Simulation summary

Crystal, Symmetry, Case, Method, Atomic volume [A^3/atom], measured
NiAs-type CuSn, -, -4.5% [0001] uniaxial strain, PET-OMat-S (machine-learned potential), 19.1, unstrained CuSn (P63/mmc): volume 19.33 Å³/atom (diffraction)
cubic magnesium phosphide, -, -, DFT-r2SCAN, 21.7, volume 21.65 Å³/atom (diffraction)
TaTiPb2O6, P4/mmm, -, rev-vdW-DF2, 12.9, -
ScSbSeTe2, C2/m, -, PBE+D3(BJ), 28.4, -
Ru2WTi, P4/mmm, -, DFT-PBE, 14.8, -
GdPtHgAg, F-43m, -, DFT-PBE, 21.2, -
3R-niobium disulphide, R3m, -, optB88-vdW, 19.9, -
lanthanum scandate (LaScO3), P3m1, pressurized to 4 GPa, DFT-PBEsol, 13.2, LaScO3 (Pnma) at ambient pressure: volume 13.31 Å³/atom (diffraction)